Simulation summary

LDA predicts that the (100) surface of InPS2Se2 (C2) (11.8 Å film) has an ionization energy of 5.9 eV.
PET-OMat-S (machine-learned potential) gives the tetragonal RuLaNAs (100) surface (No. 129) (t_film = 8.1 Å) a surface energy of 1.2 J/m2.
r²SCAN+D3(BJ) gives monoclinic vanadium molybdenum selenide V2MoSe6 (No. 12) a lattice constant a of 15.84 Å, a lattice constant b of 3.316 Å, a lattice constant c of 7.424 Å, a density of 6.147 g/cm³, a mean distance to the nearest neighbour of 2.428 Å and a β of the conventional cell of 111.4 °.
HISS gives the orthorhombic cadmium arsenide CdAs2 (110) surface (No. 33) (t_film = 9.9 Å) a calculated smallest direct gap of 1.832 eV.
MS0 predicts that orthorhombic titanium niobium carbide Ti3Nb3C2 (No. 25) (remark: doubtful: it includes the strain energy of another functional's geometry) has an energy of mixing from Nb3C and Ti3C in the Pmmn structure of 14.95 meV/atom.
HLE17 predicts that Sb replacing Pb (site 3 of 8) in triclinic Pb8S5Se3 (No. 1) (sublattice concentration 1/16) has a calculated widest gap near the Fermi level of 0.903 eV and a calculated gap between filled and empty levels of 0.000 eV.
vdW-DF3-opt1 gives Nb substituting for Te in PdTe2O5 (C2/c) (1 in 8) a calculated widest gap near the Fermi level of 0.324 eV and a calculated gap between filled and empty levels of 0.000 eV.
Experimentally, bulk GeO2 (rutile, P42/mnm) has a band gap of 4.68 eV (10 K, optical absorption). HSE12 predicts that the orthorhombic GeO2 (100) surface (No. 62) (t_film = 9.7 Å) has a calculated band gap of 5.1 eV.
r2SCAN gives the orthorhombic copper oxide Cu2O3 (110) surface (No. 43) (t_film = 11.2 Å) a mean distance to the nearest neighbour of 1.813 Å, a distance between the film's outermost nuclei of 10.56 Å and a shortest distance between two atoms of 1.766 Å.
PBEsol gives Ga replacing Be (next to 10 Be, 1 Ni and 3 Zn) in rhombohedral intermetallic Be6NiZn (No. 166) (sublattice concentration 1/24) (remark: doubtful) a substitution energy of 0.7 eV.
LDA gives a neutral Co-on-Cl antisite (site 1 of 2) in rhombohedral scandium cobalt chloride Sc7CoCl12 (No. 148) (40-atom simulation cell) a net spin moment of the cell of 0.000 μB and a largest spin moment on one atom of 0.000 μB.
r²SCAN+rVV10 predicts that Bi replacing Ta (site 1 of 2) in trigonal CrTa2Se4Te2 (No. 156) (sublattice concentration 1/8) (remark: doubtful: the cells may be in different spin or electronic states, so their differences needn't come from the stated change) has a density of states within about 0.4 eV of the Fermi level of 0.460 states/eV per atom, a spin polarisation near the Fermi level of 18.32 % and a net spin moment of the cell of 10.52 μB.
r2SCAN predicts that the cubic intermetallic TiTaMnIr (110) surface (No. 216) (t_film = 6.5 Å) (remark: doubtful) has a net magnetic moment of 0.4 μB/atom.
HSE06 predicts that the tetragonal intermetallic Sc4FeRh3 (100) surface (No. 139) (t_film = 11.2 Å) has a density of states within about 0.2 eV of the Fermi level of 0.448 states/eV per atom, a spin polarisation near the Fermi level of -3.10 % and a largest spin moment on one atom of 2.746 μB.
HSE06 gives the tetragonal Rh2CaGeP (100) surface (No. 107) (t_film = 10.1 Å) (remark: doubtful: it includes the strain energy of another functional's geometry) a surface energy of 1.4 J/m2.
r2SCAN gives cubic intermetallic NbIrCo4 (No. 216) a lattice constant a of 6.673 Å.
PBEsol gives the (11-20) surface of SrPb2Te3 (P-3m1) (6.9 Å film) a calculated band gap of 0.5 eV.
HSE06 gives the tetragonal ytterbium nickel phosphide YbNi2P2 (100) surface (No. 139) (t_film = 5.8 Å) a calculated band gap of 0.0 eV.
PBEsol gives the monoclinic V3Ti5C2N2 (010) surface (No. 8) (t_film = 10.2 Å) a work function of 3.6 eV.
rVV10 gives a neutral Au vacancy (2-fold site) in triclinic AuTeH (No. 2) (36-atom simulation cell) a mean outward shift of the defect site's first shell of neighbours of -0.527 Å and a largest shift of a host atom of 0.538 Å.
r2SCAN gives a neutral As vacancy in monoclinic Sc4SiAsS2 (No. 10) (32-atom simulation cell) a density of states within about 0.4 eV of the Fermi level of 0.325 states/eV per atom.
r2SCAN gives a sheet of MnPt3O8 (R-3m) (2 layers) (remark: not the ground state) a largest spin moment on one atom of 2.973 μB.
HSE06 gives a neutral Cl-on-In antisite in MgInCl3 (Pm-3m) (40-atom cell, from the pure elements) (remark: doubtful: it includes the strain energy of another functional's geometry) a formation energy of 4.0 eV.
PET-OMat-S (machine-learned potential) gives tetragonal intermetallic Co8Al (No. 139) (remark: without LO-TO splitting) a highest zone-center phonon frequency of 313 cm-1.
HSE06 gives a neutral Cl vacancy (site 1 of 2) in rhombohedral sodium strontium tin chloride Na2SrSnCl6 (No. 146) (30 atoms per supercell, pure elements as reference) a formation energy of 3.6 eV.
HSE06 predicts that a 2D slab of triclinic MnAs2F12 (No. 2) (1L nanosheet) has an ionization energy of 10.1 eV.
r²SCAN+D3(BJ) predicts that monoclinic Ag2SeS3Ta2O14 (No. 6) has a formation energy of -1.6 eV/atom.
PBEsol gives a neutral In vacancy in triclinic indium gallium telluride InGaTe3 (No. 1) (30-atom simulation cell) a calculated widest gap near the Fermi level of 0.650 eV and a calculated gap between filled and empty levels of 0.000 eV.
r²SCAN+rVV10 gives monoclinic intermetallic Co8Pt3 (No. 12) a density of states within about 0.4 eV of the Fermi level of 0.840 states/eV per atom, a spin polarisation near the Fermi level of -70.42 % and a largest spin moment on one atom of 2.066 μB.
r2SCAN gives trigonal yttrium silver selenide YAgSe2 (No. 164) a volume of 24 Å³/atom.
r2SCAN predicts that monoclinic Hg2Mg2Te3Se (No. 6) has a transverse speed of sound in a polycrystal of 1.579 km/s and an elastic Debye temperature of 165.2 K.
HSE06 predicts that a neutral native Zn interstitial in rhombohedral intermetallic BaCuZn2 (No. 166) (32 atoms per supercell, pure elements as reference) (remark: doubtful: it includes the strain energy of another functional's geometry) has a formation energy of 0.3 eV.